Within SevenNet-l3i5 (machine-learned potential), PtNi in R-3m (biaxial ε∥ = +0.5%, (11-20) plane) is found to have an energy relative to the unstrained cell of 0.720 meV/atom and a mean in-plane stress, positive in tension of 1.708 GPa.
Within GGA-PBEsol, cristobalite-type AlPO4 in I-4 (-3% biaxial strain in the (001) plane) is found to have a volume of 14.9 Å³/atom. In the lab, unstrained AlPO4 (P3121) shows a volume of 12.89 Å³/atom (diffraction).
Within vdW-DF-C09, tungsten trioxide in P-42_1m (biaxial ε∥ = -1.5%, (100) plane) is found to have a volume of 13.4 Å³/atom. Measurements on unstrained WO3 (P21/c) find a volume of 13.24 Å³/atom (diffraction).
Sc2HfCu in P4/mmm (-0.5% uniaxial deformation along [001]) was studied in r²SCAN, where its density of states within about 0.2 eV of the Fermi level equals 1.025 states/eV per atom, its mean Fermi velocity equals 2.766 10⁵ m/s, its energy relative to the unstrained cell equals 0.170 meV/atom and its uniaxial stress, positive in tension equals -0.430 GPa.
ordered In0.2Al0.8P in Imm2 was studied in r²SCAN (remark: without LO-TO splitting), where its top optical phonon equals 451 cm-1.
Within HSE, CaZnGeS4 in I-4 is found to have a volume of 22.5 Å³/atom.
NaRa2O6Br in Fm-3m (biaxial ε∥ = -0.5%, (001) plane) was studied in r²SCAN, where its volume equals 14.5 Å³/atom.
SnPbBe2SeTe3 in Pm was studied in r2SCAN50+SOC, where its computed band gap equals 2.06 eV.